PtRh2Cu in Cmmm, #65; HSE03; calculated bandgap energy 0.00 eV
MgNiO2 in Pmmm, #47, uniaxial [001] strain of -3%; DD-RSH-CAM; calculated bandgap energy 5.47 eV
BaMgPd2Zn2 in P-3m1, #164, under biaxial strain of +0.5% in the (11-20) plane; HSE; calculated bandgap energy 0.00 eV
wurtzite CdSe, uniaxial [11-20] strain of +1.5%; DFT-LDA; calculated bandgap energy 0.39 eV [lab value: unstrained CdSe (P63mc): band gap = 1.74 eV (300 K)]
NaAg3ZrSe4 in P-43m, #215, under biaxial strain of -2% in the (111) plane; DFT-LDA; calculated bandgap energy 0.99 eV
Ti3ZnC2 MAX phase; MS-B86bl; calculated bandgap energy 0.00 eV
HgMoO4 in C2/c, +2.4% biaxial strain in the (100) plane; HSE; calculated bandgap energy 3.67 eV
Mg3Cu3In in R-3m, #166, keeping the Mg3Rh3In lattice; HISS; calculated bandgap energy 0.00 eV
MgMoO4 in C2/c, #15; DD-r²SCANH; calculated bandgap energy 5.55 eV [lab value: MgMoO4 (C2/m): band gap = 4.97 eV (single crystal, optical absorption edge)]
AgH2N in P-421m, #113; HSE06+D3(BJ); calculated bandgap energy 1.35 eV
ScIn2Al in P4/mmm, #123; HSE; calculated bandgap energy 0.00 eV
InAl3Sb4 in P3m1, #156; GLLB-SC; calculated bandgap energy 1.29 eV
r-BN in R3m, -3% uniaxial strain along [11-20]; r²SCAN+rVV10; calculated bandgap energy 4.51 eV [lab value: unstrained BN (3-layer polytype, R3m): optical gap = 5.95 eV (8 K, micro-photoluminescence)]
LuWO4 in P2/c, at 15 GPa; BEEF-vdW; calculated bandgap energy 0.00 eV
SrPb2Bi in P4/mmm, #123; vdW-DF-C09; calculated bandgap energy 0.00 eV
ZrGeO4 in Cmmm, #65, under biaxial strain of +1.6% in the (010) plane; rSCAN; calculated bandgap energy 1.74 eV
CaZr2Ir2 in I4/mmm, #139, ε_biax = +3% in the (001) plane, all other strains zero; mBEEF; calculated bandgap energy 0.00 eV
MgIn2S4 in P-42m, #111; DD-RSH-CAM+SOC; calculated bandgap energy 3.35 eV
InAl2As2Bi in Pm, on the lattice of InAl2As2Sb; HSE; calculated bandgap energy 0.25 eV
KRuO3 in P21/m, #11; DFT-LDA; calculated bandgap energy 0.00 eV
ScTiAl6 in P4/mmm, #123; HSE; calculated bandgap energy 0.00 eV
Nb2PtCu in I4/mmm, #139; r²SCAN; calculated bandgap energy 0.00 eV
CaIr2BP in I4mm, #107; HSE; calculated bandgap energy 0.00 eV
MgPt6Sn in P4/mmm, #123, keeping the MgPt6Al lattice; OFR2; calculated bandgap energy 0.00 eV
In3GaAlP5 in R3m; HSE; calculated bandgap energy 1.54 eV
Au3ZnAl2 in P4/mmm, on the lattice of Ni3ZnAl2; HSE; calculated bandgap energy 0.00 eV
Rb2NaInI4 in P2/m, #10; HSE; calculated bandgap energy 3.50 eV
CsMgRhCl6 in P312, #149; r²SCAN+D3(BJ); calculated bandgap energy 2.28 eV
KInC2O6 in R-3; HSE12s; calculated bandgap energy 5.82 eV
InSbSe3 in Cmc21, #36, uniaxial [100] strain of +1.5%; evGW@r²SCAN; calculated bandgap energy 0.61 eV [lab value: unstrained InSbSe3 (α, orthorhombic): band gap = 1.1 eV]
BaPdO3 in P63/mmc, #194; r²SCAN; calculated bandgap energy 1.79 eV
CsCdP in P-6m2; LDA (VWN) (remark: doubtful: the gap is so narrow that the bands may be crossed or inverted); calculated bandgap energy 0.05 eV